Computed values

- Fe2FrTe3 (space group Cmcm, orthorhombic): r2SCAN + spin-orbit coupling magnetic anisotropy constant 0.46 MJ/m³, magnetic anisotropy energy 0.29 meV per magnetic atom
- AuCuZr2 (space group Pmma, orthorhombic): r2SCAN states at the Fermi level 0.56 per eV per atom
- LiPaF6 (space group R-3): r2SCAN mean Bader charge (Li) 0.93 e, mean Bader charge (Pa) 3.30 e, mean Bader charge (F) -0.70 e
- Y3Fe (space group Pnma): r2SCAN largest spin moment within a sphere 2.44 μB, best other order less best altermagnet -32 meV per magnetic atom
- AgPd3Sr2Sb4 (space group P-4m2, tetragonal): r2SCAN states at the Fermi level per eV per atom of its element (Sr 4d) 0.25, states at the Fermi level per eV per atom of its element (Pd 4d) 0.27, states at the Fermi level per eV per atom of its element (Ag 4d) 0.083, states at the Fermi level per eV per atom of its element (Sb 5s) 0.042, states at the Fermi level per eV per atom of its element (Sb 5p) 0.47
- CsScNpS5 (space group Cmcm): r2SCAN+rVV10 electron density of states mass 9.1 m_e, effective density of conduction states at 300 K 6.9e+20 per cm³, distance to the next conduction band of its spin 0.00 eV, distance to the conduction bottom of the other spin 0.83 eV, hole mass 0.65 m_e, hole density of states mass 0.70 m_e
- AlZn3Cu6 (space group P21/m, monoclinic): r2SCAN plasma frequency 8.08 eV, rms Fermi velocity 11.0 ×10⁵ m/s, resistivity times mean free path 8.54 ×10⁻¹⁶ Ω m², lowest plasma frequency 7.68 eV, highest plasma frequency 8.28 eV, resistivity times mean free path along best axis 8.12 ×10⁻¹⁶ Ω m²
- Li6HgSn (space group R-3m): r2SCAN states at Fermi level with spin-orbit coupling 0.30 per eV per atom
- Mg3Rh4Sb (space group R-3m): r2SCAN mean Bader charge (Mg) 1.60 e, mean Bader charge (Rh) -1.30 e, mean Bader charge (Sb) 0.42 e
- AuZnCuF6 (space group C2/c, monoclinic): r2SCAN formation energy -1.75 eV per atom
- Cr3Ta2Si (space group P63/mmc, hexagonal): r2SCAN field gradient Vzz (Ta) -8.29 ×10²¹ V/m², field gradient's asymmetry (Ta) 0.00, quadrupole coupling size (Ta) 635 MHz, highest NQR line (Ta) 136 MHz, field gradient Vzz (Cr) 5.12 ×10²¹ V/m², field gradient's asymmetry (Cr) 0.72
- Ca6PdAg5 (space group Cmmm): r2SCAN unscreened plasma energy of free electrons 5.86 eV, least unscreened plasma energy over polarisations 5.81 eV, lowest plasmon 10.29 eV, plasmonic quality −ε1/ε2 at 633 nm 1.5, sunlight absorbed by an opaque piece 29 %, daylight through a 10 nm film 52 %
- double perovskite RuGdSr2O6, 99Ru nuclear gamma resonance (NGR) spectrum: r2SCAN isomer shift against Ru metal (Ru) 0.07 mm/s
- CoSO4 (space group I-4): r2SCAN+U largest spin moment within a sphere 2.54 μB [measured: CoSO4 (β, Pnma): ordered moment 3.2 μB (powder, for Co, non-collinear antiferromagnetic state, low temperature, neutron diffraction)]
- Rh3Sr2Sb (space group P63/mmc, hexagonal): r2SCAN reflectance (450 nm) 47 %, reflectance (550 nm) 56 %, reflectance (633 nm) 51 %, reflectance (650 nm) 52 %
- La2Pt3In4 (space group Pnma): r2SCAN nearest neighbours (Pt–In) 2.73 Å, nearest neighbours (La–Pt) 2.84 Å
- LaRhGa4Ge2 (space group P4/mmm): r2SCAN electrons per atom (filled shells, Ga 4s) 1.1, band centre from the Fermi level (filled shells, Ga 4s) -6.63 eV, electrons per atom (filled shells, Ga 4p) 1.9, band centre from the Fermi level (filled shells, Ga 4p) -3.95 eV, electrons per atom (filled shells, Ge 4s) 1.3, band centre from the Fermi level (filled shells, Ge 4s) -9.08 eV
- FeMnLa2O6 (space group C2/m, monoclinic): HSE06 calculated least direct gap 2.53 eV
- Ir4SrP3 (space group P4/mmm, tetragonal): r2SCAN volume 16.9 Å³ per atom
- Co9WVTi (space group R3m, rhombohedral): r2SCAN nearest neighbours (Co–Co) 2.43 Å, nearest neighbours (V–Co) 2.46 Å, nearest neighbours (W–Co) 2.49 Å, nearest neighbours (Ti–Co) 2.52 Å
- TbNd2Na3Se6 (space group C2/m, monoclinic): r2SCAN+rVV10 (remark: 4f levels left out) energy above hull 2 meV/atom, density 5.20 g/cm³
- ZrTi5C6 (space group C2/m): r2SCAN colour CIELAB (L*) 73, colour CIELAB (a*) 1, colour CIELAB (b*) 0.00, colour CIELAB (C*) 1
- AgPt (space group P-6m2, hexagonal): r2SCAN resistivity times mean free path along worst axis 13.6 ×10⁻¹⁶ Ω m²
- Bi4Au3Pr3 (space group I-43d, cubic): r2SCAN+rVV10 shifted to the HSE06 gap (remark: 4f levels left out) refractive index at long wavelengths 5.22, electronic permittivity 27.3, refractive index at 589 nm 4.73, onset of direct absorption at 1 per μm 1.07 eV, calculated onset above band gap 0.33 eV, onset of direct absorption at 10 per μm 1.17 eV
- Zn2Cu2La3Si4 (space group Immm, orthorhombic): r2SCAN interband ε2 (3 eV) 16, interband ε2 (5 eV) 8.6
- ZnMg2TeO6 (space group R3, rhombohedral): r2SCAN electron density of states mass 0.38 m_e, effective density of conduction states at 300 K 6e+18 per cm³, distance to the next conduction band 4.36 eV, hole mass 3.1 m_e, hole density of states mass 5.1 m_e, effective density of valence states at 300 K 2.9e+20 per cm³
- AlZn2PdSc4 (space group R-3m, rhombohedral): r2SCAN interband ε2 (3 eV) 11, interband ε2 (5 eV) 8.9
- HfS2 (space group P63/mmc, hexagonal): GW (G₀W₀@r2SCAN) calculated band gap 2.27 eV [measured: HfS2 (P-3m1): band gap 2.02 eV (300 K, transmittance and thermoreflectance)]
- Sc3ZnN2 (space group P63/mmc, hexagonal): r2SCAN electrons per atom (filled shells, Zn 3d) 10, band centre from the Fermi level (filled shells, Zn 3d) -6.85 eV, electrons per atom (filled shells, Sc 3d) 1.6, band centre from the Fermi level (filled shells, Sc 3d) -2.73 eV, electrons per atom (filled shells, N 2p) 4.3, band centre from the Fermi level (filled shells, N 2p) -3.91 eV
- Ca2ZrRh3 (space group Cmmm): r2SCAN plasma frequency 4.96 eV, rms Fermi velocity 6.75 ×10⁵ m/s, resistivity times mean free path 14.1 ×10⁻¹⁶ Ω m², lowest plasma frequency 4.84 eV, highest plasma frequency 5.05 eV, resistivity times mean free path along best axis 13.3 ×10⁻¹⁶ Ω m²
- Bi2NiScO6 (space group Pc): r2SCAN+U hole mass (at 3° from c) 4.6 m_e, hole mass (along b) 4.8 m_e, hole mass (at 3° from the normal to the bc plane) 10 m_e
- ZnRb2O2 (space group Ibam, orthorhombic): r2SCAN energy above hull 8 meV/atom, cohesive energy 3.15 eV/atom, density 4.73 g/cm³